Computed values

GFN1-xTB (tight binding) gives rocksalt TiN in Fm-3m, No. 225 (-2% uniaxial strain along [111]) a volume of 9.1 Å³/atom. When unstrained TiN (Fm-3m) is measured, the volume is 9.49 Å³/atom (diffraction).
PBE gives the Ga-Cu compound GaCu2 in I4/mmm, No. 139 a volume of 13.2 Å³/atom.
PBEsol predicts that LuPd2Sb (lutetium palladium antimonide) in Fm-3m, No. 225 has a volume of 18.4 Å³/atom.
r²SCAN predicts that SrMg2Sb2 (strontium magnesium antimonide) in P-3m1, No. 164 has a volume of 30.4 Å³/atom. In experiments on it, the volume is 29.96 Å³/atom (diffraction).
LDA predicts that rocksalt LaTe has a volume of 31.9 Å³/atom. When LaTe (Fm-3m) is measured, the volume is 33.32 Å³/atom (diffraction).
SevenNet-l3i5 (machine-learned potential) gives rocksalt ZrN in Fm-3m, No. 225 a volume of 12.3 Å³/atom. Measurements on ZrN (Fm-3m) find a volume of 11.99 Å³/atom (diffraction).
PBEsol predicts that NaLi7Se4 (sodium lithium selenide) in P-43m, No. 215 has a volume of 18.7 Å³/atom.
CHGNet 0.3.0 (machine-learned potential) predicts that NaPF6 in Fm-3m, No. 225 (+1.5% biaxial strain in the (001) plane) has a volume of 15.7 Å³/atom. Experiment gives unstrained NaPF6 (Fm-3m) a volume of 13.79 Å³/atom (diffraction).
PET-OMat-S (machine-learned potential) predicts that wurtzite InN has a volume of 16.1 Å³/atom. As measured, it has a volume of 15.39 Å³/atom (diffraction).
GFN1-xTB (tight binding) gives 3C-SiC in F-43m, No. 216 (-3% uniaxial strain along [001]) a volume of 11.1 Å³/atom. In the lab, unstrained SiC (F-43m) shows a volume of 10.35 Å³/atom (diffraction).
PET-OMat-S (machine-learned potential) gives TiTaGe2 in Pmmm a volume of 16.5 Å³/atom.
r²SCAN predicts that the Rh-Ru compound RhRu5 in P-6m2, No. 187 has a volume of 13.5 Å³/atom.
r²SCAN gives rutile IrO2 (at 6 GPa) a volume of 10.4 Å³/atom. In the lab, IrO2 (P42/mnm) at ambient pressure shows a volume of 10.68 Å³/atom (diffraction).
r²SCAN predicts that Ti4CN2 in I4/mmm, No. 139 has a volume of 11.0 Å³/atom.
Stillinger-Weber (force field) gives cubic HgTe in F-43m, No. 216 (at 6 GPa) a volume of 29.9 Å³/atom. Experiment gives HgTe (F-43m) at ambient pressure a volume of 34.01 Å³/atom (diffraction).
SevenNet-0+D3(BJ) (machine-learned potential) gives rocksalt MgO (-3.6% biaxial strain in the (111) plane) a volume of 8.8 Å³/atom. In the lab, unstrained MgO (Fm-3m) shows a volume of 9.34 Å³/atom (296 K, diffraction).
PET-MAD-S 1.6 (machine-learned potential) predicts that zinc-blende ZnSe in F-43m (+3% biaxial strain in the (110) plane) has a volume of 23.7 Å³/atom. As measured, unstrained ZnSe (F-43m) has a volume of 22.55 Å³/atom (diffraction).
rev-vdW-DF2 gives InAlO3 in R3m (-0.5% biaxial strain in the (0001) plane) a volume of 11.0 Å³/atom.
PW91 predicts that fluorite-type LuH2 in Fm-3m has a volume of 10.4 Å³/atom. Experiment gives LuH2 (Fm-3m) a volume of 10.62 Å³/atom (diffraction).
LDA predicts that ceria (CeO2) in Fm-3m, No. 225 has a volume of 12.9 Å³/atom. Experimentally, it has a volume of 13.19 Å³/atom (295 K, diffraction).
PBEsol gives TlInS2-III a volume of 23.3 Å³/atom. Measurements on it find a volume of 23.63 Å³/atom (diffraction).
r²SCAN gives Heusler HfPd2Al in Fm-3m, No. 225 a volume of 16.3 Å³/atom.
SevenNet-0 (machine-learned potential) gives gamma-CuBr in F-43m, No. 216 (at 2 GPa) a volume of 22.3 Å³/atom. Experiment gives CuBr (F-43m) at ambient pressure a volume of 23.03 Å³/atom (diffraction).
LDA predicts that SrAgTeF in P4/nmm, No. 129 has a volume of 20.9 Å³/atom.